Within HSE06, monoclinic Pb2Si3C3 (Pm) is found to have a calculated energy gap of 0.0 eV.
Within HSE12s, hcp Au (P63/mmc) (-0.5% uniaxial strain along [11-20]) is found to have a calculated energy gap of 0.0 eV. In experiments on unstrained Au (Fm-3m), the band gap is 0 eV (a metal, no gap).
Within LAK, Ga6P4AsSb (P3m1) (on the lattice of In6P4AsSb) is found to have a calculated energy gap of 0.0 eV.
Within HSE06, rhombohedral Na2AgTlCl6 (R3) is found to have a calculated energy gap of 2.3 eV.
Within HSE06, w-boron nitride (uniaxial ε_[11-20] = +2.4%, ε_⊥ = 0) is found to have a calculated energy gap of 6.5 eV. When unstrained BN (phase not stated) is measured, the band gap is 6.4 eV (300 K, indirect).
cubic Pd2Al3Sn (Pn-3m) was studied in LDA, where its calculated energy gap equals 0.0 eV.
Within HSE06, Cu2ZnSiS2Se2 (Fmm2) (at 2 GPa) is found to have a calculated energy gap of 2.1 eV.
tetragonal Ti4IrPt (P4/mmm) was studied in HISS, where its calculated energy gap equals 0.0 eV.
monoclinic Ti3TaAl4 (C2/m) was studied in HISS, where its calculated energy gap equals 0.0 eV.
Within HSE06, BaGaAlSe4 (P4/nbm) (-1.5% biaxial strain in the (001) plane) is found to have a calculated energy gap of 2.8 eV.
Within r2SCAN, trigonal MnHfSb2 (P-3m1) is found to have a calculated energy gap of 0.0 eV.
LaOI (P4/nmm) was studied in HSE06+D3(BJ), where its calculated energy gap equals 4.6 eV. Experiment gives it a band gap of 4.82 eV (powder, diffuse reflectance).
Within LDA, SnGe4Si (P3m1) is found to have a calculated energy gap of 0.0 eV.
monoclinic CaFeOS (P21) (+2.4% biaxial strain parallel to (100), zero out-of-plane strain) was studied in HISS, where its calculated energy gap equals 3.9 eV. In experiments on unstrained CaFeOS (polar hexagonal layered, CaZnOS type, P63mc), the band gap is 1.43 eV (powder, diffuse reflectance UV-visible spectroscopy).
cubic V2NbFe (Fm-3m) was studied in HISS, where its calculated energy gap equals 0.0 eV.
Within HSE06, tetragonal Rb2TeO2F4 (I4/m) (uniaxially strained by -0.8% along [001]) is found to have a calculated energy gap of 5.3 eV.
Within DD-r2SCANH, rhombohedral Mg3CdS4 (R-3m) (keeping the Mg3ZnS4 lattice) is found to have a calculated energy gap of 3.6 eV.
Within LDA, orthorhombic GeGa2O4 (Ama2) ((010) in-plane biaxial strain of +2%) is found to have a calculated energy gap of 3.1 eV.
Within HISS, monoclinic In3AlSb4 (Pm) (keeping the Ga3AlSb4 lattice) is found to have a calculated energy gap of 1.4 eV.
rhombohedral InAl4P2Sb3 (R3m) (keeping the InAl4P2As3 lattice) was studied in r2SCAN, where its calculated energy gap equals 0.0 eV.
Within HSE06, tetragonal PrMn2Ge2 (I4/mmm) is found to have a calculated energy gap of 0.0 eV.
rhombohedral PtN2O2 (R-3m) (at 3 GPa) was studied in HLE17, where its calculated energy gap equals 1.9 eV.
Within PBEsol, tetragonal Nb5Fe (P4/mmm) is found to have a calculated energy gap of 0.0 eV.
SrCaHgGe (I-4m2) was studied in MS-B86bl (remark: doubtful: the gap is so narrow that the bands may be crossed or inverted), where its calculated energy gap equals 0.1 eV.
Within HISS, cubic CdEr3N (Pm-3m) is found to have a calculated energy gap of 0.0 eV.
Within HSE06, Fr2MnI2Cl4 (I4/mmm) (-0.5% biaxial strain in the (001) plane) is found to have a calculated energy gap of 0.5 eV.
Within GW (G0W0 from r2SCAN), rhombohedral hafnium disulfide (R-3m) (at 1 GPa) is found to have a calculated energy gap of 2.0 eV. When HfS2 (hexagonal) at ambient pressure is measured, the band gap is 2.0 eV (indirect).
Within r2SCAN+D3(BJ), Ba3Mg2Cu2Bi4 (P-3m1) is found to have a calculated energy gap of 0.2 eV.
monoclinic Cs3KAg2As2 (Pm) was studied in HSE06, where its calculated energy gap equals 1.5 eV.
rhombohedral FrKI2 (R-3m) ((0001) in-plane biaxial strain of -1.5%) was studied in PBEsol, where its calculated energy gap equals 3.6 eV.
Within r2SCAN, NbNiSi (I4/mmm) (on the lattice of ZrNiSi) is found to have a calculated energy gap of 0.0 eV.
Within LDA (VWN), gray antimony (Sb) is found to have a calculated energy gap of 0.0 eV. Measurements on Sb (amorphous) find a band gap of 0.1 eV.